{"formula": "trigonal Ba2SrTi3O9", "sg": "P3m1", "xc": "rigid-ion Morse (force field)", "remark": "doubtful", "volume [Å³ per atom]": 12.6}
{"formula": "trigonal AuCuAl", "sg": "P3m1", "case": "P = 9 GPa", "xc": "PET-OMat-S (machine-learned potential)", "volume [Å³ per atom]": 14.3}
{"formula": "BaSr2Hf3O9", "sg": "P4/mmm", "xc": "r2SCAN", "volume [Å³ per atom]": 14.0}
{"formula": "monoclinic InGaN2", "sg": "Cm", "case": "-0.5% strain applied along the [001] axis", "xc": "PBEsol", "volume [Å³ per atom]": 13.3}
{"formula": "rhombohedral SnSi6C7", "sg": "R3m", "case": "-1% equibiaxial strain in (0001)", "xc": "PET-OMat-S (machine-learned potential)", "volume [Å³ per atom]": 11.1}
{"formula": "trigonal CaMn2SbBi", "sg": "P3m1", "case": "+1.6% strain applied along the [11-20] axis", "xc": "LDA", "volume [Å³ per atom]": 23.5}
{"formula": "trigonal GaAlAs2", "sg": "P3m1", "case": "ordered, space group P3m1, 50% unlike pairs", "xc": "SevenNet-l3i5 (machine-learned potential)", "volume [Å³ per atom]": 23.7}
{"formula": "L12 TaCo3", "case": "+3% equibiaxial strain in (111)", "lab value": "unstrained TaCo3 (Pm-3m): volume = 12.36 Å³/atom (diffraction)", "xc": "EAM (force field)", "volume [Å³ per atom]": 12.8}
{"formula": "CuAu-ordered InGaSb2", "xc": "PBEsol", "volume [Å³ per atom]": 31.5}
{"formula": "TiMo2SnS8", "sg": "C2/m", "xc": "MACE-MPA-0 (machine-learned potential)", "volume [Å³ per atom]": 20.6}
{"formula": "rhombohedral ScInGaAlO6", "sg": "R3", "case": "+3% equibiaxial strain in (0001)", "xc": "PET-OMAD-S (machine-learned potential)", "volume [Å³ per atom]": 10.8}
{"formula": "WCo3", "sg": "Pm-3m", "lab value": "WCo3 (P63/mmc): volume = 11.69 Å³/atom (diffraction)", "xc": "LDA", "remark": "doubtful", "volume [Å³ per atom]": 10.9}
{"formula": "vacancy-ordered double perovskite Rb2TiCl6", "sg": "Fm-3m", "lab value": "volume = 27.13 Å³/atom (diffraction)", "xc": "BLYP", "volume [Å³ per atom]": 31.4}
{"formula": "tetragonal PtFe", "sg": "I41/amd", "lab value": "PtFe (P4/mmm): volume = 13.80 Å³/atom (diffraction)", "xc": "PBEsol", "volume [Å³ per atom]": 13.4}
{"formula": "WMoS6", "sg": "P4/mmm", "case": "at 4 GPa", "xc": "PBEsol", "volume [Å³ per atom]": 24.0}
{"formula": "TiMoSi4", "sg": "Amm2", "case": "-0.8% uniaxial strain along [100]", "xc": "PET-OMAD-S (machine-learned potential)", "volume [Å³ per atom]": 13.8}